According to r2SCAN meta-GGA, SrLa3Al4O12 (No. 229) has a heat of formation of -3.43 eV/atom.

At the r2SCANh level, AgBi12In19O48 (No. 1) shows a heat of formation of -1.45 eV/atom.

According to r2SCAN meta-GGA, Ni12Zn3GaN3 (No. 166) has a heat of formation of -0.18 eV/atom.

According to r2SCAN+rVV10, ordered ZnGe0.5Si0.5P2 (No. 82) has a heat of formation of -0.34 eV/atom.

According to r2SCAN meta-GGA, B2 TiCo (no spin) has a heat of formation of -0.25 eV/atom. In the lab, TiCo (Pm-3m) shows a formation enthalpy of -82.6 kJ/mol, or -0.428 eV/atom (298 K, direct synthesis calorimetry).

According to r2SCAN+U, Sr3Ca3Mn5TiO18 (No. 82) has a heat of formation of -2.67 eV/atom.

According to r2SCAN meta-GGA, TaV3O10 (P4) has a heat of formation of -2.63 eV/atom.

At the r2SCAN meta-GGA level, Mo2N3 (No. 182) shows a heat of formation of -0.44 eV/atom.

According to r2SCAN meta-GGA, ordered Cs0.5Na0.5Zr3CoP2S2 (No. 166) has a heat of formation of -1.51 eV/atom.

At the rev-vdW-DF2 level, ReTe2 (No. 2) shows a heat of formation of -0.05 eV/atom.

At the r2SCAN+rVV10 level, NaLi9Pt7As4 (No. 174) shows a heat of formation of -0.52 eV/atom.

At the r2SCAN+rVV10 level, Zn5S3F4 (No. 115) shows a heat of formation of -1.75 eV/atom.

At the r2SCAN meta-GGA level, Hf5C3Te (P-62m) shows a heat of formation of -0.86 eV/atom.

According to vdW-DF-cx, LiCu3Ti2O6 (No. 12) has a heat of formation of -2.05 eV/atom.

At the r2SCANh level, TlCu14In7Ga6O28 (No. 147) shows a heat of formation of -1.34 eV/atom.

According to rev-vdW-DF2, Hg3Zr2Ti3Br10 (Cm) has a heat of formation of -0.99 eV/atom.

At the r2SCAN meta-GGA level, KTcO3 (No. 221) shows a heat of formation of -1.80 eV/atom.

According to r2SCAN meta-GGA, HfTa2N4 (No. 63) has a heat of formation of -1.44 eV/atom.

At the r2SCAN meta-GGA level, ThMg2Ni9 (No. 166) shows a heat of formation of -0.26 eV/atom.

At the r2SCAN meta-GGA level, SmScAl (No. 139) shows a heat of formation of -0.30 eV/atom.

According to r2SCAN meta-GGA, LiVMo2S6 (No. 193) has a heat of formation of -1.12 eV/atom.

At the r2SCAN+rVV10 level, Cu5Sn6Sb2 (No. 166) shows a heat of formation of 0.04 eV/atom.

According to r2SCANh, LiTlZn14S16 (No. 156) has a heat of formation of -0.98 eV/atom.

At the r2SCAN meta-GGA level, La3O (No. 193) shows a heat of formation of -1.43 eV/atom.